Task: estimate the GGA-PBEsol result for WMo2 [P-3m1].
Answer: cell parameter a 4.439 Å, c 2.718 Å, mass density 13.45 g/cm3, average nearest-neighbor distance ⟨d_NN⟩ 2.716 Å, smallest first-neighbour distance of tungsten 2.718 Å and longest center-to-vertex distance in the W coordination polyhedron 2.720 Å

Task: estimate the GGA-PBEsol result for CoCu3 [Cmmm] (-1.5% biaxial strain in the (001) plane).
Answer: largest local spin magnetic moment μ_spin 1.289 μB, strain-induced change in total energy 5.634 meV per atom and average in-plane stress (σ_xx + σ_yy)/2 (tensile > 0) -5.294 GPa

Q: What does r²SCAN give for MoPt [P4/mmm] (lattice fixed to that of CoPt)?
A: The frequency of the lowest Γ-point optical mode (negative values denote imaginary frequencies) is 194.0 cm⁻¹.

Q: What does DFT-LDA give for a sheet of InGaSe2?
A: The frequency of the lowest Γ-point optical mode (negative values denote imaginary frequencies) is 44.93 cm⁻¹.

Task: estimate the r²SCAN result for NaO (sodium peroxide) [P4/mmm].
Answer: mass density 3.170 g/cm3, average nearest-neighbor distance ⟨d_NN⟩ 2.240 Å, cell parameter a 3.020 Å, c 2.240 Å and shortest Na–X distance (X any atom) 2.240 Å
Experimentally, NaO (hexagonal, P-62m) has a density of 2.55 g/cm³.

Q: What does GGA-PBE give for beta-titanium?
A: The DOS near E_F (about ±0.2 eV) is 2.303 states/eV per atom and the average Fermi velocity is 2.975 10⁵ m/s.

Q: What does DFT-LDA give for BaZrIn3Sn3 [P4mm]?
A: The DOS near E_F (about ±0.2 eV) is 0.614 states/eV per atom.

Task: estimate the rev-vdW-DF2 result for CdSnO2 [P4/nmm].
Answer: mean atomic volume 20.1 Å3/atom

Task: estimate the GGA-PBE result for D023 hafnium trialuminide (under biaxial strain of +1% in the (110) plane).
Answer: mean atomic volume 17.5 Å3/atom

Q: What does PBE+D3(BJ) give for AlB3N2P2 [P3m1] (at 1 GPa)?
A: The mean atomic volume is 9.6 Å3/atom.

Q: What does MACE-MPA-0 (machine-learned potential) give for alumotantite (aluminum tantalate) (under biaxial strain of -1.6% in the (010) plane) (remark: without LO-TO splitting)?
A: The ω_max(Γ) is 839 cm⁻¹.

Q: What does GGA-PBE give for PdNi3Ge4 [Pm] ([100] axis strained uniaxially by -2%)?
A: The DOS near E_F (about ±0.2 eV) is 0.327 states/eV per atom.

Task: estimate the GGA-PBE result for GeSi2 [Imma].
Answer: computed band gap E_g 0.46 eV

Task: estimate the MACE-MPA-0 (machine-learned potential) result for ordered Ba0.5Sr0.5Zr0.5Ti0.5O3 [F-43m] (under biaxial strain of -1% in the (001) plane).
Answer: strain-induced change in total energy 2.834 meV per atom and average in-plane stress (σ_xx + σ_yy)/2 (tensile > 0) -3.362 GPa

Q: What does GGA-PBEsol give for ordered Ge0.5Si0.5O2 [Cmmm] (at 3 GPa)?
A: The frequency of the lowest Γ-point optical mode (negative values denote imaginary frequencies) is 177.2 cm⁻¹ and the ⟨ε_∞⟩ is 3.854.

Q: What does PET-OMat-S (machine-learned potential) give for Hf3SnO8 [Amm2]?
A: The mean atomic volume is 11.5 Å3/atom.

Q: What does rSCAN give for IrAu [Pm-3m]?
A: The net magnetic moment μ is 0.45 μB per atom.

Q: What does SevenNet-l3i5 (machine-learned potential) give for C54 TiSi2 [Fddd] (+0.5% biaxial strain in the (001) plane)?
A: The mean atomic volume is 14.3 Å3/atom.
In the lab, unstrained TiSi2 (Fddd) shows a volume of 14.14 Å³/atom (diffraction).

Q: What does r²SCAN give for anti-NiAs-type niobium nitride ([0001] axis strained uniaxially by +1%)?
A: The DOS near E_F (about ±0.2 eV) is 0.180 states/eV per atom, the average Fermi velocity is 4.170 10⁵ m/s, the strain-induced change in total energy is 1.811 meV per atom and the uniaxial stress (+ tensile, − compressive) is 5.681 GPa.

Task: estimate the MACE-MPA-0 (machine-learned potential) result for ordered Mg0.25Cd0.25Zn0.5S [P3m1] (remark: without LO-TO splitting).
Answer: ω_max(Γ) 346 cm⁻¹

Q: What does PBE0@PBE give for NaSH (sodium hydrogen sulfide) [P4/nmm]?
A: The computed band gap E_g is 5.00 eV.

Q: What does GGA-PBE give for Ta3MnRu4C2 [P4/mbm]?
A: The net magnetic moment μ is 0.00 μB per atom.

Task: estimate the PET-MAD-S 1.6 (machine-learned potential) result for PbSn [F222] (under biaxial strain of -0.5% in the (100) plane).
Answer: mean atomic volume 30.0 Å3/atom

Q: What does PBE+D3(BJ) give for HfSSe [P-3m1] (at 2 GPa)?
A: The mean atomic volume is 21.8 Å3/atom.